Calculations on tetragonal BaPbSn₂O₆ in P4/mmm, #123 with SevenNet-0 (machine-learned potential) (remark: without LO-TO splitting) yield a highest phonon wavenumber at q = 0 (without LO–TO splitting) of 674 cm^-1.
Calculations on triclinic BaCa₂V₆O₁₅ in P1, #1 with r2SCAN yield a largest single-site spin moment (m_max) of 1.000 μ_B.
With PBEsol, we obtain for tetragonal BaTaAsO₂ in P4/mmm, #123 a bulk modulus B0 of 133 GPa.
With PBEsol, we obtain for rhombohedral ordered Hg₀.₅Zn₀.₅Se in R3m, #160 (remark: without LO-TO splitting) a highest phonon wavenumber at q = 0 (without LO–TO splitting) of 209 cm^-1.
With LDA+U, we obtain for trigonal Cu₂ScGaO₄ in P-3m1, #164 a calculated min. direct gap of 2.354 eV.
Calculations on cubic Au₆SbAsO₈ in P23, #195 with MACE-MPA-0 (machine-learned potential) (remark: without LO-TO splitting) yield a highest phonon wavenumber at q = 0 (without LO–TO splitting) of 668 cm^-1.
Experiment gives Nb (Im-3m) a volume of 18.07 Å³/atom (diffraction). With PET-OMat-S (machine-learned potential), we obtain for Nb in Im-3m a volume per atom of 18 A^3/atom.
With PBEsol, we obtain for tetragonal LaC₂ (lanthanum dicarbide) in I4/mmm, #139 (at the lattice parameters of YC₂) a mean nearest-neighbor separation of 1.665 Å and an average distance from the La site to its 10 nearest neighbors of 2.600 Å.
With rSCAN, we obtain for rhombohedral ordered Cd₀.₄Zn₀.₆Te in R3m, #160 an effective mass of electrons of 0.11 m0.
Calculations on trigonal MgZn₄CoO₆ in P3m1, #156 with r2SCAN (remark: not the ground state) yield a largest single-site spin moment (m_max) of 2.458 μ_B.
Calculations on a two-dimensional crystal of ordered Sb₂Se₂.₅S₀.₅ with PBEsol yield an ionisation energy of 5.7 eV.
Calculations on a sheet of SnBiSbTe4 (-3% biaxial strain in its plane) with WC yield a calculated Eg of 0.7 eV.
Calculations on WCr3O12 in Pm (+2.4% biaxial strain in the (001) plane) with rev-vdW-DF2 yield an a of 4.140 Å, a lattice constant b of 3.606 Å, a c of 13.05 Å, a ρ of 4.531 g/cm3, a mean nearest-neighbor separation of 1.693 Å and a minimum first-shell distance around Cr of 1.576 Å.
With PBE, we obtain for monoclinic TiSi₂O₆ in C2, #5 a calculated min. direct gap of 4.194 eV.
Calculations on B1 zirconium nitride with PBE (remark: without LO-TO splitting) yield a highest phonon wavenumber at q = 0 (without LO–TO splitting) of 477 cm^-1.
When GaSb (F-43m) is measured, the highest zone-centre phonon is 226 cm⁻¹ (by Raman scattering, on a bulk sample). Calculations on wurtzite GaSb in P63mc with PBEsol (remark: without LO-TO splitting) yield a highest phonon wavenumber at q = 0 (without LO–TO splitting) of 222 cm^-1.